First-principles data

1. Sc3MgRh [C2/m, #12]: r2SCAN formation energy from the elements -0.42 eV per atom
2. CuSnF6 [P-1]: r2SCAN volume 13.1 Å³ per atom; vs observed: volume 13.44 Å³/atom (diffraction)
3. MnP2O7 [P-1, #2]: r²SCAN+U Curie–Weiss temperature 8.4 K
4. Pd3Cu2Zn4 [C2/m, #12]: r2SCAN Bader partial charge averaged over Pd sites -0.52 e, Bader partial charge averaged over Cu sites 0.06 e, Bader partial charge averaged over Zn sites 0.36 e
5. Os3AlSi2 [P4/mmm, #123]: r2SCAN calculated band-gap energy 0.00 eV
6. TlBaUBr6 [P-31c, #163]: r²SCAN+U shifted to the HSE06 gap RI (long-wavelength limit) 1.82, electronic dielectric constant 3.30, refractive index n (λ = 589 nm) 1.88, double refraction at long wavelengths 0.041, Δn at 589 nm 0.045, Abbe coefficient 15
7. Ni6Zn5Al [P2/m, #10]: r2SCAN stiffness coefficient c44 96.7 GPa, stiffness coefficient c55 42.3 GPa, stiffness coefficient c66 106 GPa, stiffness coefficient c15 -30.9 GPa, stiffness coefficient c25 29.0 GPa, stiffness coefficient c35 -1.3 GPa
8. Sr8PtSi2O14 [C2]: r²SCAN shifted to the HSE06 gap RI (long-wavelength limit) 1.84, electronic dielectric constant 3.39, refractive index n (λ = 589 nm) 1.87, double refraction at long wavelengths 0.051, Δn at 589 nm 0.054, Abbe coefficient 39
9. PtAu2Bi6 [P-31m, #162]: r²SCAN+rVV10 nearest-neighbour bond length d(Pt–Bi) 2.81 Å, nearest-neighbour bond length d(Au–Bi) 2.85 Å
10. GeVTe4 [Cmc2_1, #36]: r²SCAN+rVV10 formation energy relative to the convex hull 64 meV atom⁻¹, atomisation energy per atom 3.40 eV per atom, crystal density 6.28 g/cm3, spin-orbit-corrected formation energy per atom -0.227 eV per atom
11. La3Pd2In3 [C2/m, #12]: r2SCAN unscreened free-carrier plasma energy ħω_p 2.36 eV, smallest principal Drude plasma energy ħω_p 2.04 eV, energy of the lowest plasmon mode 11.56 eV, −ε′/ε″ (633 nm) 0.28, solar absorptivity of the opaque material 42 %, luminous transmittance T_lum for a 10 nm thin film 29 %
12. LaMn2Al3 [P6/mmm]: r2SCAN Mn magnetic moment 3.62 μB, Al magnetic moment -0.09 μB